DFT results

With r²SCAN, we obtain for YAlSi (P6̄2m) a V/N of 19.5 Å³/atom. Experimentally, YAlSi (Cmcm) has a volume of 19.57 Å³/atom (diffraction). Calculations on Ruddlesden-Popper dibarium stannate (I4/mmm) (uniaxial strain ε = +4.5% along [100]) with GW (G0W0@HSE06) yield a computed energy band gap of 4.79 eV.